First-principles data

Ga4AlP4As in I-4m2
functional: DFT (PBEsol)
calculated direct band gap: 1.315 eV

Cd2SSe in P-1
functional: DFT (PBEsol)
calculated energy gap between occupied and unoccupied states: 0.040 eV

Ti5CN4 in I4/mmm
functional: PET-MAD-S 1.6 (machine-learned potential)
elastic stiffness constant C44: 133.1 GPa
isotropic Poisson ratio (VRH): 0.234
longitudinal acoustic velocity (polycrystalline average): 9.390 km/s
v_t (polycrystal): 5.535 km/s
Θ_D (elastic): 856.6 K
observed: Ti5CN4 (alloy, Fm-3m): Poisson's ratio = 0.212 (298 K, sound velocity)

WCo3 in I4/mmm, (1 0 0) slab, film thickness 8.9 Å
functional: DFT (r2SCAN)
remark: doubtful
magnetic moment per atom: 0.7 μ_B/atom

Mg3Zn3S4Se2 in Cm, substitutional Sb impurity at the Se site (next to 2 Mg and 2 Zn), 1 of 6 replaced
functional: EV93
total spin magnetic moment of the cell: 0.996 Bohr magnetons
maximum spin magnetic moment on a single atom: 0.293 Bohr magnetons

BaCaCdAsBi in Cmc21
functional: DFT (r2SCAN)
average electron effective mass: 0.12 m_0

SnGe2Si4 in P1, substitutional Sb impurity at the Ge site (site 3 of 4), 1 of 8 replaced
functional: hybrid DFT (HSE06)
density of states within about 0.4 eV of the Fermi energy: 0.181 states/eV per atom

Co3IrPt4Si4 in I-42m
functional: DFT (r2SCAN)
ΔH_f: -0.5 eV/atom

Zn3SSe2 in Cm, neutral S on the Se site (site 3 of 4), supercell size: 36 atoms, reference: pure elements
functional: optB86b-vdW
remark: doubtful: it includes the strain energy of another functional's geometry
formation energy: -0.4 eV

VWB2 in Amm2
functional: DFT (PBEsol)
V/N: 10 Å³/atom

BaCdOPo in P63mc, neutral Ba interstitial, 32-atom supercell
functional: DFT (r2SCAN)
maximum host-atom displacement: 0.346 Å

Cu4O3 in I41/amd, W substituting for Cu (4-fold site), 1 in 16
functional: DFT (r2SCAN)
unit-cell edge length a: 5.902 Å
cell length c: 9.913 Å
average distance from the dopant site to its 4 nearest neighbors: 1.926 Å
lattice volume change on a per-atom basis: 3.848 %